Simulation summary

Compound & Symmetry & measured & Functional & Remark & Result \\
\hline
half-Heusler AuMnSb & - & ordered moment = 4.2 μB (for Mn) & DFT (PBEsol) & not the ground state & density of states within about 0.4 eV of the Fermi level 0.499 states/eV per atom; spin polarisation near the Fermi level -41.38 %; largest spin moment on one atom 4.091 μB \\
ordered Sn$_{0.125}$Ge$_{0.75}$Si$_{0.125}$ & P3m1, #156 & - & GFN1-xTB (tight binding) & - & density of states within about 0.4 eV of the Fermi level 0.091 states/eV per atom \\